Crystal; Symmetry; Case; Theory; Remark; Result; experiment
monoclinic Rb4K4Se3S; No. 6; -; MACE-MPA-0 (machine-learned potential); -; formation energy per atom -1.07 eV per atom; -
monoclinic RbCs4F5; No. 12; -; HSE06; -; elastic-constant Debye temperature TD 172.9 K; -
Sn2BiSbTe5; R3m; -; LAK; doubtful: it includes the strain energy of another functional's geometry; formation energy per atom -0.10 eV per atom; -
Co2NiRu5; I4/mmm; -; r2SCAN; -; magnetic moment 0.44 Bohr magnetons per atom; -
tetragonal ZrRuCoSi2; No. 119; -; LAK; -; DOS near EF (about ±0.2 eV) 0.423 states/eV per atom; -
LiNbO2; P63/mmc; -; MS0; -; mean atomic volume 9.5 Å^3/atom; volume = 9.66 Å³/atom (diffraction)
rhombohedral FrKBr2; No. 166; -; HSE06; -; calculated direct gap Eg,dir 5.112 eV; -
orthorhombic In3GaAs2Sb2; No. 25; -; PET-OMAD-S (machine-learned potential); without LO-TO splitting; highest phonon wavenumber at q = 0 (without LO–TO splitting) 219 1/cm; -
tetragonal Rb2MnCl4Br2; No. 139; keeping the K2MnCl4Br2 lattice; r2SCAN; -; magnetic moment 0.33 Bohr magnetons per atom; -
4Hb-tantalum disulfide; No. 194; biaxially strained by -2.25% in the (11-20) plane, cell otherwise fixed; r²SCAN+D3(BJ); -; "average nearest-neighbor distance ⟨dNN⟩ 2.445 Å; shortest S–neighbor distance in the first coordination shell 2.443 Å; distance from S to its farthest first-shell neighbor 2.461 Å"; -
Ag2CdSnSTe3; Cm; -; PBEsol; -; bulk modulus 47 GPa; -
rhombohedral InGa4P3As2; No. 160; -; GFN1-xTB (tight binding); -; "arithmetic mean of the Voigt and Reuss shear moduli 32.23 GPa; E_Hill 83.16 GPa; C11 113.6 GPa; C12 44.03 GPa; C13 37.83 GPa; C33 127.7 GPa"; -
cubic Co2NiGa; No. 216; -; PET-OMat-S (machine-learned potential); -; mean atomic volume 11.5 Å^3/atom; -
PbZnBr2I2; C2/m; -; r²SCAN+D3(BJ); -; orientationally averaged effective hole mass (harmonic average) 0.698 m0; -
orthorhombic Ta2WTiC4; No. 65; -; PBEsol; -; min. optical phonon freq. at Γ (imag. as negative) 74.23 1/cm; -
tetragonal GaAlPN; No. 115; -; r2SCAN; -; calculated band gap Eg 0.00 eV; -
orthorhombic HfRhPt; No. 44; -; PBEsol; -; formation energy per atom -0.77 eV per atom; -
orthorhombic GaB4As4Sb; No. 44; -; PBEsol; -; mean atomic volume 16.0 Å^3/atom; -
orthorhombic SrCaZnAs2; No. 36; -; r2SCAN; -; orientationally averaged effective hole mass (harmonic average) 0.305 m0; -
SrPdAg; P-6m2; -; PET-OMat-S (machine-learned potential); -; mean atomic volume 25.6 Å^3/atom; -
cubic dicobalt silicide (Co2Si); No. 225; ε_biax = +1% in the (001) plane; HSE06; doubtful; magnetic moment 0.43 Bohr magnetons per atom; -
monoclinic PdPtAuCu2; No. 8; -; LDA; -; DOS near EF (about ±0.2 eV) 0.459 states/eV per atom; -
rhombohedral cadmium titanate (CdTiO3); No. 161; -; r2SCAN; without LO-TO splitting; highest phonon wavenumber at q = 0 (without LO–TO splitting) 791 1/cm; CdTiO3 (R-3): highest zone-centre phonon = 694 cm⁻¹ (powder, Raman spectroscopy)
tetragonal HfTiIr2Zn2Ga2; No. 115; -; r2SCAN; -; mean atomic volume 15.0 Å^3/atom; -